First-principles data

Q: What does TM give for cubic NaLaRuH6 (space group No. 216)?
A: The mean atomic volume is 10 Å3/atom.

Q: What does PBEsol+D3(BJ) give for monoclinic Mg4S2SeTe (space group No. 8)?
A: The mean atomic volume is 25 Å3/atom.

Q: What does HSE06 give for TiAl3-type TaNi3 (biaxially strained by +1.2% in the (100) plane)?
A: The mean atomic volume is 12 Å3/atom.
In the lab, unstrained TaNi3 (I4/mmm) shows a volume of 12.26 Å³/atom (diffraction).

Q: What does r2SCAN give for tetragonal RbIn4I5 (space group No. 87)?
A: The mean atomic volume is 44 Å3/atom.

Task: estimate the PBEsol result for RbIrTe2 (space group P63/mmc).
Answer: mean atomic volume 29 Å3/atom

Task: estimate the PBEsol result for hexagonal RuRh3 (space group No. 187).
Answer: mean atomic volume 13 Å3/atom

Task: estimate the HISS result for orthorhombic Al2Ga2P2BiSb (space group No. 25).
Answer: mean atomic volume 25 Å3/atom

Q: What does HSE06 give for wurtzite magnesium telluride (space group No. 186) (under an applied pressure of 4 GPa)?
A: The mean atomic volume is 31 Å3/atom.
In experiments on MgTe (P63mc) at ambient pressure, the volume is 32.42 Å³/atom (diffraction).

Q: What does MACE-MPA-0 (machine-learned potential) give for orthorhombic CsRbLi2I4 (space group No. 44) (biaxially strained by +2% in the (100) plane)?
A: The mean atomic volume is 44 Å3/atom.

Task: estimate the PBEsol result for cubic ZrIrCoAl (space group No. 216) (biaxially strained by +2.4% in the (001) plane).
Answer: mean atomic volume 15 Å3/atom

Q: What does rev-vdW-DF2 give for h-BN (space group P63/mmc) (at 4 GPa)?
A: The mean atomic volume is 8 Å3/atom.
In the lab, BN (P63/mmc) at ambient pressure shows a volume of 9.04 Å³/atom (diffraction).

Q: What does PBEsol give for rhombohedral Na2CdSnCl6 (space group No. 146)?
A: The mean atomic volume is 26 Å3/atom.

Q: What does r2SCAN give for monoclinic ordered GaP0.625Sb0.375 (space group No. 6)?
A: The mean atomic volume is 23 Å3/atom.

Q: What does HISS give for β-dimagnesium silicide?
A: The mean atomic volume is 21 Å3/atom.
As measured, Mg2Si (Fm-3m) has a volume of 21.22 Å³/atom (diffraction).

Task: estimate the r2SCAN result for PtNi3Ge2 (space group P4mm).
Answer: mean atomic volume 13 Å3/atom

Q: What does PBEsol give for monoclinic SnSiS2Se2 (space group No. 5)?
A: The mean atomic volume is 26 Å3/atom.

Task: estimate the PBEsol result for rhombohedral La2VNiO6 (space group No. 148) (remark: not the ground state).
Answer: mean atomic volume 12 Å3/atom

Q: What does MACE-MPA-0 (machine-learned potential) give for L12 CrPd3 (space group Pm-3m) (remark: not the ground state)?
A: The mean atomic volume is 15 Å3/atom.

Task: estimate the rMS-RPBEl result for tetragonal Y8Si5C (space group No. 82) (biaxially strained by +2.4% in the (001) plane).
Answer: mean atomic volume 25 Å3/atom

Task: estimate the r2SCAN+SOC result for orthorhombic TiZrGe2Si2 (space group No. 22).
Answer: mean atomic volume 16 Å3/atom

Task: estimate the HSE06 result for WC-type molybdenum monophosphide (uniaxially strained by +2.4% along [1-100]).
Answer: mean atomic volume 14 Å3/atom
As measured, unstrained MoP (P-6m2) has a volume of 14.35 Å³/atom (diffraction).

Q: What does r2SCAN give for TaNbWMo (space group I4/mmm)?
A: The mean atomic volume is 17 Å3/atom.

Task: estimate the r2SCAN+rVV10 result for orthorhombic Zr6Cr3Ir2Pt (space group No. 65).
Answer: mean atomic volume 18 Å3/atom

Task: estimate the r2SCAN+D3(BJ) result for rhombohedral Ti2GeO (space group No. 160).
Answer: mean atomic volume 13 Å3/atom

Q: What does r2SCAN give for trigonal Ga4P2AsSb (space group No. 156)?
A: The mean atomic volume is 23 Å3/atom.

Q: What does PET-OMAD-S (machine-learned potential) give for B2 PdAl?
A: The mean atomic volume is 14 Å3/atom.

Q: What does rSCAN give for tetragonal Mg2TiSn (space group No. 123)?
A: The mean atomic volume is 20 Å3/atom.

Q: What does rigid-ion Morse (force field) give for NiAs-type MgO (space group P63/mmc)?
A: The mean atomic volume is 10 Å3/atom.
When MgO (Fm-3m) is measured, the volume is 9.34 Å³/atom (296 K, diffraction).

Q: What does HSE06 give for tetragonal NaIn3P2Te2 (space group No. 115)?
A: The mean atomic volume is 31 Å3/atom.

Q: What does LDA give for orthorhombic ordered AlP0.5Sb0.5 (space group No. 26)?
A: The mean atomic volume is 24 Å3/atom.

Q: What does PET-OMAD-S (machine-learned potential) give for hexagonal CaCu2Ga3 (space group No. 191)?
A: The mean atomic volume is 16 Å3/atom.

Task: estimate the LDA result for tetragonal Ni8Al3B (space group No. 89).
Answer: mean atomic volume 11 Å3/atom